MgS4Zn3 [Pm-3m] was studied in DFT (PBE), where its cell volume per atom equals 17.0 Å³ per atom.

As measured, unstrained CLi (Immm) has a volume of 11.99 Å³/atom (diffraction). Within CHGNet 0.3.0+D3(BJ) (machine-learned potential), CLi [Immm] ((001)-plane biaxial strain: -1.2%) is found to have a cell volume per atom of 11.6 Å³ per atom.

Experimentally, unstrained BeCl2 (Ibam) has a volume of 22.58 Å³/atom (diffraction). Within PET-OMat-S+D3(BJ) (machine-learned potential), α-BeCl2 [Ibam] (+1.2% biaxial strain in the (001) plane) is found to have a cell volume per atom of 22.4 Å³ per atom.

InAlAsSb [Pmm2] was studied in PET-OMAD-S (machine-learned potential), where its cell volume per atom equals 28.4 Å³ per atom.

Experiment gives unstrained AlAs (F-43m) a volume of 22.67 Å³/atom (diffraction). zinc-blende AlAs [F-43m] ((110)-plane biaxial strain: -3%) was studied in GFN1-xTB (tight binding), where its cell volume per atom equals 21.0 Å³ per atom.

Within DFT (PBE), AgAu3Cu2Sn2 [Pm] ((001)-plane biaxial strain: +3%) is found to have a cell volume per atom of 18.9 Å³ per atom.

Co3Fe2Ni3 [P4mm] was studied in EAM (force field), where its cell volume per atom equals 11.2 Å³ per atom.

InAsAlN3 [P21] was studied in DFT (PBEsol), where its cell volume per atom equals 13.0 Å³ per atom.

Measurements on unstrained CuGaO2 (R-3m) find a volume of 11.32 Å³/atom (diffraction). CuGaO2 [R3m] (ε_[1-100] = -0.5%, uniaxial) was studied in DFT (PBEsol), where its cell volume per atom equals 11.9 Å³ per atom.

Within MACE-MPA-0 (machine-learned potential), Al4BaHf [F-43m] ((111)-plane biaxial strain: +1%) is found to have a cell volume per atom of 21.0 Å³ per atom.

Within GFN1-xTB (tight binding), AlB3N3P [Imm2] (at 3 GPa) is found to have a cell volume per atom of 10.4 Å³ per atom.

Co2Ge6Pt [Immm] was studied in DFT (PBEsol), where its cell volume per atom equals 15.7 Å³ per atom.

Within DFT (PBEsol), TaSiC2 [P3m1] is found to have a cell volume per atom of 12.2 Å³ per atom.

AlIn2O6Sc [R3] was studied in PET-OMAD-S (machine-learned potential), where its cell volume per atom equals 11.2 Å³ per atom.

Within DFT (PBEsol), Ge3N8Si3 [P-6] is found to have a cell volume per atom of 11.5 Å³ per atom.

As2CaCdCo [I-4m2] was studied in MACE-MPA-0 (machine-learned potential), where its cell volume per atom equals 20.5 Å³ per atom.